Ta4Nb4As3P5 [Pm] by PET-MAD-S 1.6 (machine-learned potential) -> shear modulus (Hill average) 99.17 GPa, Young's modulus (Hill average) 248.3 GPa
rhombohedral BiFeO3 by PBE -> lowest optical phonon at the zone centre (negative if imaginary) 80.55 cm⁻¹
HfTa [Cmmm] by PBE+rVV10L -> volume 19.8 Å³/atom
CuAgIn5Sn [P4mm] by r2SCAN -> calculated band gap 0.00 eV
ZrTi2MoSi8 [C222], -3.6% uniaxial strain parallel to [001] by PBE -> longest distance from Zr to its first shell of neighbours 2.873 Å, mean transverse strain 0.643 %
Co2Pt2TiGe [P-6m2] by PBEsol -> density of states within about 0.2 eV of the Fermi level 0.801 states/eV per atom, spin polarisation near the Fermi level -15.58 %, largest spin moment on one atom 1.112 μB
SnGe5N8 [Pm] by PBEsol -> mean electron effective mass 0.22 m_e
InGaSc2N4 [P-42m], on the lattice of InGaAl2N4 by rSCAN -> calculated smallest direct gap 2.868 eV
Mg2GeSiO6 [R3], +1% biaxial strain in the (0001) plane by SevenNet-0 (machine-learned potential) -> energy relative to the unstrained cell 2.682 meV/atom, mean in-plane stress, positive in tension 4.402 GPa
TaP [I41md], cell parameters taken from TaAs by PBEsol -> mean distance to the nearest neighbour 2.590 Å, mean distance from the P site to its 6 nearest neighbours 2.603 Å
TlCu2Br3 [Cmcm] by HSEsol -> calculated smallest direct gap 3.196 eV
Na3AuO [Pm-3m] by PBEsol -> formation energy -0.76 eV/atom
Co2NiGe6 [P-3m1] by SevenNet-0 (machine-learned potential) -> elastic constant C44 14.70 GPa
rock-salt SrS [Fm-3m] by PBE -> density 3.567 g/cm³, mean distance to the nearest neighbour 3.032 Å, lattice constant a 6.063 Å, mean distance from the S site to its 6 nearest neighbours 3.032 Å; vs measured: density 3.7 g/cm³ (NaCl type), a = 6.023 Å (rock-salt)
ordered In0.5Ga0.5N [P-4m2], +1.5% uniaxial strain parallel to [001] by GFN1-xTB (tight binding) -> lowest optical phonon at the zone centre (negative if imaginary) 103.3 cm⁻¹
Si [Ia-3] by PBE -> shear modulus (Hill average) 62.66 GPa, Young's modulus (Hill average) 150.2 GPa, energy relative to the Cmcm structure 68.61 meV/atom, Poisson's ratio (Hill average) 0.199, Vickers hardness (empirical estimate) 9.461 GPa, longitudinal speed of sound in a polycrystal 8.123 km/s; vs measured: Si (Fd-3m): shear modulus 65.97 GPa (298 K, quasi-isotropic), Vickers hardness 11.7 GPa (175 g load); Si (amorphous): Poisson's ratio 0.22 (298 K); Si (cubic, Fd-3m): longitudinal speed of sound 9 km/s; Si (diamond, Fd-3m): Young's modulus 169 GPa (298 K, in the (111) plane)
SbI3, 2D sheet, -0.8% in-plane biaxial strain by LDA -> electron affinity 3.83 eV
In2PAs [P3m1] by PET-OMat-S (machine-learned potential) -> volume 28.0 Å³/atom
K3Li3PAs [R3m], under biaxial strain of -0.8% in the (0001) plane by PET-MAD-S 1.6 (machine-learned potential) -> energy relative to the unstrained cell 0.414 meV/atom, mean in-plane stress, positive in tension -0.312 GPa
shcherbinaite (V2O5) by PBEsol -> volume 12.5 Å³/atom; vs measured: volume 12.80 Å³/atom (292 K, diffraction)
La2Ag2Mn3O10 [I4/mmm] by PBE+U -> net magnetic moment 0.53 μB/atom
Sr2OCl2 [Cmmm] by PBE (remark: doubtful) -> hole mass (harmonic mean over directions) 2.202 m_e
VMo2N3 [P-6m2] by MACE-MPA-0 (machine-learned potential) -> lowest optical phonon at the zone centre (negative if imaginary) 74.87 cm⁻¹
CoAl2 [Cmcm], on the lattice of TiAl2 by PBEsol -> density of states within about 0.2 eV of the Fermi level 0.575 states/eV per atom, Drude plasma energy (mean over directions) 3.877 eV, resistivity times mean free path, ρλ (mean over directions) 13.56 10⁻¹⁶ Ω m²